DFT results

crystal & symmetry & case & functional & remark & result & experiment \\
\hline
bismuthinite (Bi$_{2}$S$_{3}$) & - & - & vdW-DF-cx, under hydrostatic pressure & - & compression modulus 40 GPa & bulk modulus 36.6 GPa \\
LaB$_{6}$ (lanthanum boride) & No. 221 & - & r2SCAN, at 300 K with vibrations & - & atomic volume 10.4 Å³ per atom & volume 10.26 Å³/atom (diffraction) \\
B2 LaMg & Pm-3m & - & PET-OMat (a learned potential that was trained on PBE), at its own relaxed structure and not DFT's & - & atomic volume 31.3 Å³ per atom & volume 31.05 Å³/atom (diffraction) \\
Th3N4 & R-3m & - & PBE & - & atomic volume 17.1 Å³ per atom & volume 16.96 Å³/atom (diffraction) \\
In$_{2}$BP$_{3}$O$_{12}$ & No. 176 & at the r2SCAN geometry & CAM-B3LYP & - & computed lowest direct bandgap 9.31 eV & - \\
Co2MnGe & Fm-3m & - & HSEsol & - & magnetic moment 1.33 μB/atom & saturation moment per atom 1.28 μB (L21, spontaneous magnetisation at 4.2 or 5 K) \\
Nb$_{5}$Si$_{3}$ (niobium silicide) & No. 140 & - & rVV10 & - & formation energy per atom -0.61 eV atom⁻¹ & formation enthalpy -485.3 kJ/mol (298 K) \\
β-FeSe & P4/nmm & - & r2SCAN0 & - & computed E$_{g}$ 2.41 eV & - \\
monoclinic GaTe & C2/m & - & PBE+D3 & - & static ε$_{r}$ 13.8 & static permittivity 9.7 (along c) \\
Cs$_{2}$AgF$_{4}$ (cesium silver fluoride) & No. 64 & - & PBE & - & atomic volume 22.7 Å³ per atom & Cs2AgF4 (I4/mmm): volume 21.27 Å³/atom (diffraction) \\
calcite-type MgCO$_{3}$ & - & - & PBE0 & - & compression modulus 113 GPa & bulk modulus 103 GPa (magnesite, powder, K0' = 4, high-pressure X-ray diffraction) \\
SrBi$_{2}$O$_{6}$ (strontium bismuth oxide) & No. 162 & - & revTPSS & - & formation energy per atom -1.40 eV atom⁻¹ & - \\
Cr2GaC & P63/mmc & - & RPBE & in its own antiferromagnetic order & magnetic moment 0.00 μB/atom & - \\
spinel ZnGa$_{2}$O$_{4}$ & No. 227 & - & HSEsol & of the electrons alone, at long wavelengths & n 1.91; optical anisotropy Δn 0.000 & refractive index 1.91 (spectroscopic ellipsometry) \\
ZrW2O8 & P213 & - & HSE06, corrected for spin-orbit coupling & - & computed lowest direct bandgap 5.31 eV & band gap 4.0 eV (powder) \\
rhombohedral Sb$_{2}$Te$_{3}$ & No. 166 & - & PBE & - & compression modulus 16 GPa & bulk modulus 44.8 GPa (single crystal) \\